Simulation summary

r2SCAN run on Pd3ZnO6 in Cmmm, -0.5% uniaxial strain along [010] finished: volume = 11.0 Å³ per atom
r2SCAN run on BaSr2Hg4 in Immm, -3% biaxial strain in the (001) plane finished: volume = 32.1 Å³ per atom
r2SCAN run on Ir3Al3Si in R-3m finished: volume = 14.7 Å³ per atom
PBEsol run on Cu2PbS3 in Cc finished: volume = 20.6 Å³ per atom
r2SCAN+D3(BJ) run on GaBiSe2Te in P3m1, under biaxial strain of +0.8% in the (0001) plane finished: volume = 27.1 Å³ per atom
HSE06 run on ReWCr10 in P-1, +1% biaxial strain in the (001) plane finished: volume = 12.0 Å³ per atom
r2SCAN run on Sc2Mn2Ga2C in C2/m finished: volume = 14.4 Å³ per atom
r2SCAN run on YPd5Te in P4/mmm finished: volume = 18.4 Å³ per atom
TM run on MnP-type iridium monosilicide, under biaxial strain of +1.5% in the (001) plane finished: volume = 14.1 Å³ per atom [expt.: unstrained IrSi (Pnma): volume 13.99 Å³/atom (diffraction)]
r2SCAN run on Pt2CoNiAl6 in Pm finished: volume = 14.7 Å³ per atom
LDA run on Li7Au2 in P-31m finished: volume = 15.5 Å³ per atom
r2SCAN run on NiHgF6 in R-3 finished: volume = 12.5 Å³ per atom
PET-OMat-S+D3(BJ) (machine-learned potential) run on rhombohedral lanthanum oxyfluoride finished: volume = 15.8 Å³ per atom [expt.: volume 15.96 Å³/atom (diffraction)]
PBEsol run on CaZn3In in I4mm, under biaxial strain of +1% in the (100) plane finished: volume = 20.3 Å³ per atom
r2SCAN+D3(BJ) run on tin disulfide (SnS2) in R-3m, under an applied pressure of 4 GPa finished: volume = 20.9 Å³ per atom
HSE06 run on Ba4Mg3Zn in P4/mmm, under biaxial strain of -1.2% in the (001) plane finished: volume = 39.9 Å³ per atom
PBEsol run on tetragonal barium molybdate finished: volume = 16.4 Å³ per atom [expt.: volume 16.67 Å³/atom (298 K, diffraction)]
PBEsol run on VFe2Pd6 in Fmmm (remark: doubtful) finished: volume = 13.7 Å³ per atom
r2SCAN run on CdGa4Se7 in C2/c finished: volume = 26.6 Å³ per atom
MACE-MPA-0 (machine-learned potential) run on Ir3Pt2Al5 in P4/mmm, under biaxial strain of +1% in the (001) plane finished: volume = 14.1 Å³ per atom
PBEsol run on LaTiAl2O6 in P4/mmm finished: volume = 10.0 Å³ per atom
r2SCAN run on Mg2Mn2S3Se in Cm finished: volume = 22.9 Å³ per atom
r2SCAN run on MgCdPbHgSe4 in I-4, at 6 GPa finished: volume = 27.7 Å³ per atom
r2SCAN run on Hf6C2B in P-31m, P-31m ordering, 33% unlike pairs finished: volume = 16.9 Å³ per atom